Computed values

crystal & space group & expt. & functional & result \\
\hline
MnBa$_{2}$Te$_{3}$ & Pnma & - & DFT-HSE06 & calculated minimum direct band gap 2.06 eV; calculated energy gap including spin-orbit interaction 1.89 eV \\
MnMg$_{3}$Te$_{4}$ & P-3m1 & - & DFT-HSE06 & calculated minimum direct band gap 1.73 eV; calculated energy gap including spin-orbit interaction 1.37 eV \\
AlInCu$_{2}$Te$_{4}$ & I-4 & - & HSE06+D3 & calculated minimum direct band gap 1.75 eV; ρ 5.86 g/cc; decomposition energy (negative if stable) 2 meV atom⁻¹ \\
24R-SiC & R3m & SiC (3C, F-43m): smallest direct gap 6.0 eV (298 K) & DFT-HSE06 & calculated minimum direct band gap 3.81 eV \\
Sr$_{2}$Na$_{3}$SbO$_{6}$ & Fddd & - & PBE0 & calculated minimum direct band gap 4.92 eV; ρ 4.44 g/cc; decomposition energy (negative if stable) 5 meV atom⁻¹ \\
Ti$_{3}$Sr$_{2}$O$_{8}$ & C2/m & - & r2SCAN+U & calculated minimum direct band gap 2.59 eV \\
marcasite-type iron diphosphide & Pnnm & - & DFT-HSE06 & calculated minimum direct band gap 2.05 eV \\
magnesium metagermanate ilmenite & - & density 4.97 g/cm³ (ilmenite); MgGeO3 (Pbca): optical gap 5.68 eV (polycrystal, 295 K, diffuse reflectance) & r2SCANh & calculated minimum direct band gap 6.06 eV; calculated energy gap including spin-orbit interaction 5.92 eV; ρ 5.01 g/cc; decomposition energy (negative if stable) 9 meV atom⁻¹ \\
AlZn$_{2}$AgS$_{4}$ & I-42m & - & DFT-HSE06 & calculated minimum direct band gap 3.10 eV \\
orthorhombic strontium cerium oxide & - & - & DFT-HSE06 & calculated minimum direct band gap 4.22 eV \\
Ti7Ge3O20 & Cmmm & - & DFT-HSE06 & calculated minimum direct band gap 3.04 eV; calculated energy gap including spin-orbit interaction 3.04 eV \\
Ca$_{4}$SiP$_{4}$ & P-43n & - & DFT-HSE06 & calculated minimum direct band gap 1.91 eV \\